Computed values

| Formula | Space group | System | Theory | Remark | Result | expt. |
|---|---|---|---|---|---|---|
| Ag3 Au1 | P63/mmc, No. 194 | (0001) slab, slab thickness = 4.7 Å | RPBE | - | electron work function 4.61 eV | - |
| Ge1 Si3 Ti4 | Fmmm, No. 69 | V_Ge (q = 0) center, 32-atom supercell | DFT (r2SCAN) | - | mean density of states in a window of roughly ±0.4 eV centred on EF 0.641 states/eV per atom | - |
| ferroelectric LiNbO3 | R3c | (11-20) surface, 5.2 Å film | DFT (PBE) | - | electron affinity 2.75 eV | LiNbO3 (R3c): electron affinity = 1.5 eV |
| GaAs | - | (10-10) film, about 10 Å thick, with Sb for the outermost As | DFT (PBEsol) | - | ionization energy 4.16 eV | - |
| Cd2 Hg3 Te6 Zn1 | Cm, No. 8 | (010) slab, slab thickness = 20.2 Å | DFT (r2SCAN) | doubtful: it includes the strain energy of another functional's geometry | surface energy γ 0.17 J/m² | - |
| Cd4 Mg1 Se3 Te5 Zn3 | Pm, No. 6 | - | PET-OMat-S (machine-learned potential) | - | VRH shear modulus G 16.88 GPa; E_VRH 44.45 GPa; highest Γ-point phonon frequency of the simulation cell 264.9 1/cm; mixing energy relative to Cd4Zn4Se3Te5 and Cd4Mg4Se3Te5 in the Pm structure -1.872 meV/atom; VRH Poisson's ratio 0.317; polycrystalline P-wave velocity 3.484 km s⁻¹ | - |
| CdAlCrS4 | Imma | - | r²SCAN+rVV10 | - | VRH shear modulus G 35.58 GPa; E_VRH 94.49 GPa; maximum spin magnetic moment on a single atom 2.771 μB; mixing energy relative to CdCr2S4 and CdAl2S4 in the Fd-3m structure -2.560 meV/atom; VRH Poisson's ratio 0.328; polycrystalline P-wave velocity 5.941 km s⁻¹ | - |
| NbSe2 | P63/mmc | sheet, 2 layers | DFT (LDA) | - | mean density of states in a window of roughly ±0.2 eV centred on EF 0.742 states/eV per atom | - |
| Zn2SiGeN4 | Pc | - | hybrid DFT (HSE06) | - | computed energy gap 4.18 eV | - |
| As1 Ga1 In1 N1 | P3m1, No. 156 | Ga_i (q = 0) center, pure-element reservoirs, 36-atom supercell | DFT (PBEsol) | - | defect formation enthalpy ΔHf 2.03 eV | - |
| β-gallium selenide | - | 2D slab, 3 ML | PBE+D3(BJ) | - | ionization energy 5.33 eV | GaSe (phase not stated): ionisation energy = 5.4 eV |
| Ge1 O4 Si1 | Pc, No. 7 | (010) slab, slab thickness = 15.3 Å | PBE0@PBE | - | computed energy gap 4.22 eV | - |
| Mo1 S2 Se2 W1 | P3m1, No. 156 | Sc_W center (site 2 of 2), 1 out of 8 | r²SCAN+D3(BJ) | - | lattice parameter a 3.258 Å; cell length c 25.24 Å; mean dopant–neighbour distance over the 6 closest atoms 2.535 Å; ΔV_atom/V_atom 0.878 % | - |
| B1 lead telluride | - | (001) slab, slab thickness = 6.4 Å | HSEsol | - | electron affinity 3.20 eV | PbTe (Fm-3m): electron affinity = 4.7 eV |
| rock-salt LiCl | Fm-3m | (110) surface, 7.2 Å film | DFT (r2SCAN) | - | ionization energy 7.14 eV | - |
| Cd4SO3 | P-43m | - | PBE+D3(BJ) | - | atomic volume 18.6 Å³/atom | - |
| Mo2 W1 | P-3m1, No. 164 | Zr_W center, 25% Zr doping | SCAN | - | mean density of states in a window of roughly ±0.4 eV centred on EF 0.492 states/eV per atom | - |
| Eu1 Se4 Y2 | I-42d, No. 122 | V_Y (q = 0) center, 28-atom supercell | DFT (PBE) | - | average outward relaxation of the first-neighbor shell around the defect 0.120 Å; maximum host-atom displacement Δr_max 0.159 Å | - |
| cadmium oxide | P42/mnm, No. 136 | (100) slab, slab thickness = 12.2 Å | DFT (PBEsol) | - | electron affinity 5.44 eV | - |
| tantalum pentoxide | Pbam, No. 55 | V_O (q = 0) center (site 1 of 3), 28-atom supercell | HSE06@PBE | - | computed widest band gap in the vicinity of the Fermi level 3.469 eV; computed energy gap between occupied and unoccupied states 1.070 eV | undoped Ta2O5 (Amm2): band gap = 4.0 eV (powder, diffuse reflectance) |
| Ga1 In3 Se3 Te1 | P3m1, No. 156 | Ge_In center (next to 1 In and 3 Te), 1 out of 12 | PBE+D3(BJ) | doubtful: the moment doesn't fit the electron count, so bands are partly filled on this k-mesh | net spin magnetisation per cell 0.556 μB; maximum spin magnetic moment on a single atom 0.068 μB | - |
| Cs2NaFeF6 | Fm-3m | (110) surface, 6.1 Å film | DFT (PBEsol) | - | surface energy γ 0.36 J/m² | - |
| Al3 N8 V3 | P-6, No. 174 | C_N center (next to 3 V), 12.5% C doping | DFT (r2SCAN) | doubtful | net spin magnetisation per cell 0.111 μB; maximum spin magnetic moment on a single atom 0.282 μB | - |
| O8 Si3 Sn1 | Pmmm, No. 47 | - | AM05 | - | atomic volume 9.0 Å³/atom | - |